Simulation summary

[DFT (PBEsol)] triclinic Zr₄TaNbW₂C₈ in P1̄, #2: formation energy = -0.66 eV/atom
[PET-OMAD-S (machine-learned potential)] ZrAs2S6 in P42/m: formation energy = -0.47 eV/atom
[DFT (PBEsol)] rhombohedral Al₅P₃As₂ in R3m, #160: formation energy = -0.51 eV/atom
[DFT (PBE)] trigonal GeSi₃C₃Sn in P3m1, #156: formation energy = 0.33 eV/atom
[DFT (r2SCAN)] stishovite (silicon dioxide) (remark: doubtful: it includes the strain energy of another functional's geometry): formation energy = -2.91 eV/atom; vs lab value: formation enthalpy = -874.4 kJ/mol (stishovite, 298 K)
[DFT-LDA] ZnCl2 in Pna21: formation energy = -1.34 eV/atom; vs lab value: formation enthalpy = -415.1 kJ/mol, or -1.434 eV per atom (at 298 K)
[DFT (PBEsol)] tetragonal Y₃InPN₃ in P4/mmm, #123: formation energy = -1.04 eV/atom
[DFT (PBE)] rhombohedral Li₇Ag₂N₃ in R3̄m, #166: formation energy = -0.26 eV/atom
[DFT (PBEsol)] monoclinic Ge₂Sb₂Se₂Te₃ in Cm, #8: formation energy = -0.11 eV/atom
[DFT (PBE)] cotunnite-type CaH2 in Pnma: formation energy = -0.56 eV/atom; vs lab value: formation enthalpy = -186.2 kJ/mol (298 K)
[WC] beta-molybdenum monoboride in Cmcm, #63 (remark: doubtful: it includes the strain energy of another functional's geometry): formation energy = -0.53 eV/atom; vs lab value: MoB (phase not stated): formation enthalpy = -21 kcal/mol (298 K)
[DFT-LDA] ZrTi₃Te₄P₂, nanosheet (remark: doubtful: it includes the strain energy of another functional's geometry): formation energy = -0.97 eV/atom
[DFT (r2SCAN)] B2 NiAl in Pm-3m (remark: doubtful: it includes the strain energy of another functional's geometry): formation energy = -0.69 eV/atom; vs lab value: formation enthalpy = -118 kJ/mol
[DFT (r2SCAN)] 3R-niobium disulphide (remark: doubtful: it includes the strain energy of another functional's geometry): formation energy = -1.14 eV/atom; vs lab value: NbS2 (phase not stated): formation enthalpy = -356 kJ/mol (298.15 K)
[DFT (PBE)] Al3As2Sb in P3m1: formation energy = -0.34 eV/atom
[DFT (PBE)] monoclinic HfZrS₄ in P2/m, #10 (remark: doubtful: it includes the strain energy of another functional's geometry): formation energy = -1.57 eV/atom
[DFT (PBEsol)] orthorhombic ZrTiSi₄ in F222, #22: formation energy = -0.63 eV/atom
[DFT (PBE)] cubic zirconium monocarbide (remark: doubtful: it includes the strain energy of another functional's geometry): formation energy = -0.92 eV/atom; vs lab value: formation enthalpy = -181.7 kJ/mol, or -0.9416 eV/atom (B1, 298 K)
[DFT (PBE)] tetragonal potassium hexafluoroantimonate(V) in P4₂/mcm, #132: formation energy = -2.57 eV/atom
[DFT (PBEsol)] tetragonal Ti₄CN in I4̄m2, #119: formation energy = -1.07 eV/atom
[DFT (PBE)] Cs2CdCl3F in I4mm: formation energy = -1.84 eV/atom
[PET-OMAD-S (machine-learned potential)] monoclinic Mg₅CdSSe₂Te₃ in Cm, #8: formation energy = -0.91 eV/atom
[DFT (PBE)] MnP-type PtGe in Pnma (remark: doubtful: it includes the strain energy of another functional's geometry): formation energy = -0.42 eV/atom; vs lab value: formation enthalpy = -90.79 kJ/mol (direct synthesis calorimetry)
[DFT (r2SCAN)] monoclinic Co₃NiGe₂ in Pm, #6: formation energy = -0.09 eV/atom